First-principles data

Experimentally, FeF3 (R-3c) has a volume of 12.98 Å³/atom (diffraction).
Task: estimate the GGA-PBE result for rhombohedral FeF3 (space group R-3c).
Answer: average volume per atom 14.3 Å^3/atom

Task: estimate the r²SCAN result for O6ScSr2V (space group I4/m).
Answer: E_f -3.25 eV per atom

Q: What does r²SCAN+rVV10 give for Cl5Gd3O2 (space group P21/m)?
A: The E_f is -3.10 eV per atom.

Task: estimate the r²SCAN result for YbCuGe (space group P63/mmc).
Answer: magnetic moment per atom 0.00 μB per atom